Task: estimate the r²SCAN+U result for Ba24RuV7O40 (I-4m2).
Answer: calculated density 5.77 g cm⁻³

Q: What does r²SCAN+rVV10 give for K2PtTe2 (Immm)?
A: The modulus of rigidity (G) is 13 GPa and the Young's modulus E is 33 GPa.

Q: What does the study of doping limits (r²SCAN+rVV10, against HSE06's band edges) give for Ag2HgGeTe2Se2 (C2)?
A: The EC − EF at the n-type doping limit is 0.029 eV.

Task: estimate the r²SCAN0 result for Mg31VO32 (Pm-3m).
Answer: theoretical energy band gap 4.95 eV

Q: What does r²SCAN+rVV10 give for CsCl-type ScAu?
A: The theoretical energy band gap is 0.00 eV.
Measurements on it find a band gap of 0 eV (CsCl type, a metal, no gap).

Q: What does r2SCAN give for MgHf3N(111) (Pm-3m)?
A: The work function Φ is 4.34 eV.

Q: What does HSE06 give for GaGeO3 (P21/c)?
A: The net magnetization is 0.00 Bohr magnetons per atom.

Task: estimate the r²SCAN+rVV10 result for IrSbTe (P213).
Answer: calculated density 11.06 g cm⁻³, formation energy with respect to competing phases -100 meV atom⁻¹ and cohesive energy per atom 4.78 eV atom⁻¹
When it is measured, the density is 11.2 g/cm³ (pyrite type, 298 K, ordered, X-ray density).

Task: estimate the r2SCAN result for Pb15Zr16NbO48 (P1) (remark: the magnetic order is undecided).
Answer: largest local moment 1.26 μ_B, volume magnetization μ0M 0.03 T and ferromagnetic stabilization energy relative to the lowest competing magnetic order 0.0 meV per magnetic atom

Task: estimate the r²SCAN+rVV10 result for Ag8Hg3Ge4RuTe8S8 (C2).
Answer: net magnetization 0.00 Bohr magnetons per atom

Q: What does r2SCAN give for Ti3Pd4 (I4/mmm)?
A: The largest local moment is 0.83 μ_B, the volume magnetization μ0M is 0.00 T, the absolute spin polarisation at the Fermi level is 0.00 % and the ferromagnetic stabilization energy relative to the lowest competing magnetic order is -17 meV per magnetic atom.

Task: estimate the r2SCAN result for LaMgNi2 (Pnma).
Answer: H adsorption energy (r2SCAN) -0.63 eV

Q: What does r²SCAN+rVV10 give for barium zirconate (I4/mcm)?
A: The theoretical energy band gap is 3.76 eV.
Measurements on BaZrO3 (cubic perovskite, Pm-3m) find a band gap of 4.76 eV (UV-visible transmittance).

Q: What does PBEsol give for cadmium cyanamide (R-3m)?
A: The E_form is 0.07 eV atom⁻¹.

Task: estimate the optB86b-vdW result for Ag2HgSe2 (P21/c).
Answer: E_form -0.08 eV atom⁻¹

Task: estimate the r2SCAN result for Ta3AlC(130) (Cmcm) (remark: on (130), next to Al and Ta).
Answer: E_ads(dissociated H2, adjacent fragments, r2SCAN) -1.90 eV